{"compound": "(10-10)-oriented Zr2CAl MAX phase surface", "system": "thickness t = 8.5 Å", "method": "DFT (r2SCAN)", "density of states within about 0.2 eV of the Fermi level [states/eV per atom]": 0.560}
{"compound": "ordered In0.5Ga0.5AlO3", "space_group": "R3", "system": "neutral missing Al atom (site 2 of 2), 40 atoms/cell", "method": "DFT-PBE", "calculated widest gap near the Fermi level [eV]": 2.718, "calculated gap between filled and empty levels [eV]": 0.000}
{"compound": "(001)-oriented CsGaS2-mC16 surface", "system": "thickness t = 16.6 Å", "method": "PBE+D3(BJ)", "calculated band gap [eV]": 2.66}
{"compound": "Hf2S", "space_group": "P63/mmc", "system": "(10-10) surface, 5.9 Å film", "method": "DFT-PBE", "work function [eV]": 3.99}
{"compound": "(11-20)-oriented YAlO3 surface", "space_group": "R-3c", "system": "thickness t = 8.0 Å", "method": "RPBE", "calculated band gap [eV]": 3.97}
{"compound": "(010)-oriented ordered In0.8Al0.2As surface", "space_group": "Cm", "system": "thickness t = 8.6 Å", "method": "hybrid DFT (HSE06)", "ionization potential [eV]": 5.43}
{"compound": "GaLu2InO6", "space_group": "R3", "method": "PBE+D3", "volume [Å³/atom]": 12.7}
{"compound": "InGa5N6", "space_group": "P3m1", "system": "C-for-N substitution (site 2 of 6), 16.7% C doping", "method": "DFT-PBEsol", "remark": "doubtful", "net spin moment of the cell [μB]": 0.056, "largest spin moment on one atom [μB]": 0.017}
{"compound": "NaMg4Sc", "space_group": "F-43m", "system": "neutral Mg-on-Sc antisite defect, vs. pure elements, 24 atoms/cell", "method": "DFT-PBEsol", "formation energy [eV]": -0.35}
{"compound": "ScLaBiFeO6", "space_group": "R3", "method": "hybrid DFT (HSE06)", "remark": "not the ground state", "calculated band gap [eV]": 3.37}
{"compound": "W2MoN3", "space_group": "P-6m2", "method": "SevenNet-l3i5 (machine-learned potential)", "remark": "without LO-TO splitting", "highest zone-center phonon [cm-1]": 580}
{"compound": "NaI", "space_group": "F-43m", "measured": "NaI (Fm-3m): volume = 33.90 Å³/atom (diffraction)", "method": "DFT-PBEsol", "volume [Å³/atom]": 44.0}
{"compound": "Sc2O3", "space_group": "Pbcn", "method": "SCAN", "remark": "doubtful", "hole mass (harmonic mean over directions) [m_e]": 1.386}
{"compound": "(110)-oriented ScTaGa2As2 surface", "space_group": "F222", "system": "thickness t = 6.6 Å", "method": "revPBE", "work function [eV]": 4.07}
{"compound": "(11-20)-oriented ordered In0.5Ga0.5Sb surface", "space_group": "P3m1", "system": "thickness t = 8.9 Å", "method": "hybrid DFT (HSE06)", "electron affinity [eV]": 3.63}
{"compound": "CsCl-type CsH", "space_group": "Pm-3m", "system": "(110) surface, 5.4 Å film", "method": "DFT-PBEsol", "ionization potential [eV]": 2.86}
{"compound": "MnBi2S2Te2", "space_group": "R3m", "system": "sheet, 1 layer", "method": "rev-vdW-DF2", "magnetic moment [μB/atom]": 0.71}
{"compound": "In2AlGa3As6", "space_group": "C2", "method": "DFT-PBEsol", "highest zone-centre vibration of the computed cell [cm⁻¹]": 340.0, "energy of mixing from InGa2As3 and InAl2As3 in the I-4m2 structure [meV/atom]": 1.49}
{"compound": "GeSi2O6", "space_group": "C2", "method": "hybrid DFT (HSE06)", "calculated widest gap near the Fermi level [eV]": 6.492, "calculated gap between filled and empty levels [eV]": 6.492}
{"compound": "MgZnTe2", "space_group": "R3m", "system": "(11-20) surface, 4.4 Å film", "method": "HSE06@PBE", "ionization potential [eV]": 6.16}
{"compound": "ZnAlGaP2I2", "system": "two-dimensional structure", "method": "HSEsol", "remark": "doubtful: the step to a band edge, which was taken from another method's bands, may not hold here", "ionization potential [eV]": 6.06}
{"compound": "(010)-oriented TiIrSi surface", "space_group": "Pnma", "system": "thickness t = 7.7 Å", "method": "DFT (LDA)", "remark": "doubtful: it includes the strain energy of another functional's geometry", "surface energy [J/m2]": 3.09}
{"compound": "(11-20)-oriented SnSi5 surface", "space_group": "P3m1", "system": "4.0 Å layer with hydrogen surface passivation", "method": "DFT-PBE", "distance between the film's outermost nuclei other than H [Å]": 2.191, "shortest distance between two atoms other than H [Å]": 2.350}
{"compound": "ZnSiN2", "space_group": "P3m1", "method": "PET-MAD-S 1.6+D3(BJ) (machine-learned potential)", "remark": "without LO-TO splitting", "highest zone-center phonon [cm-1]": 1031}
{"compound": "(100)-oriented AgCuSn surface", "space_group": "I4/mmm", "system": "thickness t = 6.2 Å", "method": "DFT-PBEsol", "remark": "doubtful: the cells may differ in a second way, such as a distortion that only some of them made, so their differences needn't come from the stated change", "density of states within about 0.2 eV of the Fermi level [states/eV per atom]": 0.415}
{"compound": "InTaS2Se2", "space_group": "Pm", "system": "sheet, 2 layers", "method": "PBE+D3(BJ)", "remark": "doubtful", "electron affinity [eV]": 5.48}
{"compound": "Fe", "space_group": "I4/mmm", "system": "neutral B interstitial, vs. pure elements, 32 atoms/cell", "method": "DFT-PBE", "formation energy [eV]": 0.52}
{"compound": "ordered Ba0.5Sr0.5C2N2S2", "space_group": "C2", "method": "SCAN", "remark": "doubtful: it includes the strain energy of another functional's geometry", "energy of mixing from BaC2N2S2 and SrC2N2S2 in the C2/c structure [meV/atom]": 1.903}
{"compound": "GaSe", "system": "two-dimensional structure", "method": "WC", "ionization potential [eV]": 5.76}
{"compound": "ordered GaSe0.625S0.375", "space_group": "P1", "system": "Cl-for-S substitution (site 2 of 3), substitution level 1/6", "method": "DFT (LDA)", "remark": "doubtful", "net spin moment of the cell [μB]": 0.486, "largest spin moment on one atom [μB]": 0.038}
{"compound": "K4AgAuSb2", "space_group": "C2/m", "method": "DFT-PBEsol", "volume [Å³/atom]": 32.9}
{"compound": "ordered K0.5Li0.5Ta0.5Nb0.5O3", "space_group": "R3", "method": "HSE06@PBE", "calculated band gap [eV]": 4.48}